Computed values

PBEsol gives TaNb3O8 in C2/m (at p = 5 GPa) a cell parameter a of 9.807 Å, a length of lattice vector b of 5.723 Å, a c of 4.892 Å, a mass per unit volume of 7.108 g/cm3 and a mean nearest-neighbor separation of 1.995 Å.
PET-OMat-S (machine-learned potential) predicts that PdNi3Ge4 in Pm (uniaxial [100] strain of -1.6%) has a cell volume per atom of 14.4 Å3/atom.
PBEsol gives TiPt3Si4 in Pm a formation energy from the elements of -0.68 eV atom⁻¹.
TASK gives Na3OCl in Pm-3m (+1% biaxial strain in the (111) plane) a direction-averaged hole mass mh (harmonic mean) of 3.318 m_0.
PET-MAD-S 1.6 (machine-learned potential) predicts that CaZn2P2 in P-3m1 has a cell volume per atom of 19.0 Å3/atom. Experiment gives it a volume of 19.31 Å³/atom (diffraction).
LDA predicts that CsK2 in P6_3/mmc (remark: doubtful) has a cell volume per atom of 75.0 Å3/atom. In the lab, it shows a volume of 87.50 Å³/atom (diffraction).
LDA predicts that cubic SrTiO3 in Pm-3m has a cell volume per atom of 11.5 Å3/atom. As measured, it has a volume of 11.91 Å³/atom (diffraction).
PBE predicts that TaNiSi in F-43m has an elastic stiffness coefficient c44 of 74.32 GPa, a ν (Hill average) of 0.331, a polycrystalline longitudinal sound velocity of 5.374 km/s, a transverse acoustic velocity vT in polycrystalline form of 2.703 km/s and a Debye temperature ΘD from the average sound velocity of 364.6 K.
PW91 gives PtCoSi4 in R-3m (at 16 GPa) a density of states N(E) averaged over approximately EF ± 0.4 eV of 0.196 states/eV per atom.
HSE06@PBE predicts that SnSi3O8 in C2/m has a computed bandgap energy of 5.02 eV.
PBEsol predicts that Co3GeSnS2 in R-3m (-0.5% biaxial strain parallel to (0001)) has a cell parameter a of 5.089 Å, a c of 13.02 Å, a mass per unit volume of 7.372 g/cm3, a mean nearest-neighbor separation of 2.269 Å, a shortest Co–neighbor distance in the first coordination shell of 2.143 Å and a longest center-to-vertex distance in the Co coordination polyhedron of 2.143 Å.
PBEsol predicts that a nanosheet of SrBi2Te4 has an ionization potential of 5.59 eV.
r2SCANh gives LiBiTi2O6 in R3 a computed minimum direct band gap of 3.915 eV.
HSE06 predicts that Ba2HfRuO6 in Fm-3m has a magnetic moment per atom of 0.20 μB/atom.
PET-OMAD-S+D3(BJ) (machine-learned potential) predicts that InGa3Se3S in P3m1 (+1% biaxial strain in the (0001) plane) has a cell volume per atom of 23.5 Å3/atom.
LDA predicts that Sn2GeSiTe8 in P-42m has a formation energy from the elements of 0.07 eV atom⁻¹.
LDA gives orthorhombic SiS2 in Ibam an electron effective mass of 0.87 m_0.
PBE predicts that Sc2InGaO6 in P-6m2 (remark: doubtful: it includes the strain energy of another functional's geometry) has a formation energy from the elements of -2.52 eV atom⁻¹.
EAM (force field) gives CoAg2Al in P3m1 (uniaxial [11-20] strain of -0.75%) a cell volume per atom of 15.5 Å3/atom.
PBE+D3 gives Ca3Ag3P2Sb in P-6 (remark: doubtful: it includes the strain energy of another functional's geometry) a formation energy from the elements of -0.82 eV atom⁻¹.
LDA gives Pb3Sn2ZnSe6 in P4mm (remark: doubtful: it includes the strain energy of another functional's geometry) a formation energy from the elements of -0.46 eV atom⁻¹.
optB88-vdW gives HfPtSi in F-43m a direction-averaged hole mass mh (harmonic mean) of 0.413 m_0, a G_Hill of 62.85 GPa, a VRH Young's modulus of 167.0 GPa, an elastic stiffness coefficient c11 of 223.2 GPa and an elastic stiffness coefficient c12 of 131.4 GPa.
PBE gives InP3O9 in Cc (-0.8% biaxial strain parallel to (001)) a cell parameter a of 13.70 Å, a length of lattice vector b of 6.640 Å, a c of 9.872 Å, a mass per unit volume of 3.261 g/cm3, a mean nearest-neighbor separation of 1.571 Å and a shortest P–neighbor distance in the first coordination shell of 1.492 Å. As measured, unstrained InP3O9 (monoclinic, Cc) has a density of 3.44 g/cm³ (calculated from lattice parameters).
LDA predicts that Al2SbBr in P-6m2 has a density of states N(E) averaged over approximately EF ± 0.2 eV of 0.219 states/eV per atom.